tin selenohypodiphosphate (Sn2P2Se6) in P21/c, no. 14 by r²SCAN+rVV10 → volume 25.8 Å³/atom [observed: volume 25.25 Å³/atom (diffraction)]
Zn5Se4S in I-4, (130) surface by r2SCAN → surface energy 0.60 J/m^2
VWSe4 in Pmmn, no. 59 by r²SCAN+rVV10 → largest atom-resolved magnetic moment 0.81 Bohr magnetons, Js 0.00 T, energy change from FM to the most stable non-FM ordering -20 meV per magnetic atom
Fe5Pt4 in I4/mmm, no. 139, (211) slab by r2SCAN → surface energy 2.05 J/m^2
Ba3Ru2O9 in R-3m, (0001) surface by learned potential, on a structure that it relaxed and DFT didn't → MLIP adsorption energy of Cl (MLIP-relaxed structure, no DFT relaxation) 0.43 eV
Y16ZnRu15O48 in P-1, no. 2 by r2SCAN (remark: the magnetic order is undecided) → total magnetic moment per atom 0.17 μ_B/atom
Ca7CuNi12O32 in Cm by r²SCAN+U → computed bandgap 1.06 eV
Sr2Pt4Si2As in I-4m2, no. 119, phosphorus interstitial (P_i) by r2SCAN → single-atom phosphorus binding energy in the host 0.09 eV, V(host + one P atom) − V(host) 25.6 Å³, change in total magnetization of the cell upon insertion of one P atom 0.00 Bohr magnetons